Zr2TiN4 in Pna2_1 was studied in r²SCAN, where its total magnetic moment per atom equals 0.00 μ_B/atom.
Within r²SCAN0, Cs2CaCl4 in I4/mmm is found to have a total magnetic moment per atom of 0.00 μ_B/atom.
Within r²SCAN+rVV10, HfSn2O6 in P4_2/mnm is found to have a total magnetic moment per atom of 0.00 μ_B/atom.
Within r²SCAN, SrSnO in P4/mmm is found to have a total magnetic moment per atom of 0.00 μ_B/atom.
Within r²SCAN, Mn2Co4SbAs in P4/mmm is found to have a total magnetic moment per atom of 1.50 μ_B/atom.
Within r²SCAN+rVV10, GaNbMoO7 in P1 is found to have a total magnetic moment per atom of 0.00 μ_B/atom.
Within r²SCAN, Sr2CuNiCoFeN4 in I4/mmm is found to have a total magnetic moment per atom of 0.00 μ_B/atom.
Within r²SCAN, samarium mononitride (SmN) in Fm-3m (remark: 4f moments left out) is found to have a total magnetic moment per atom of 0.00 μ_B/atom. In experiments on it, the net moment is 0.0175 μB/atom (roughly, with spin and orbital parts nearly cancelling).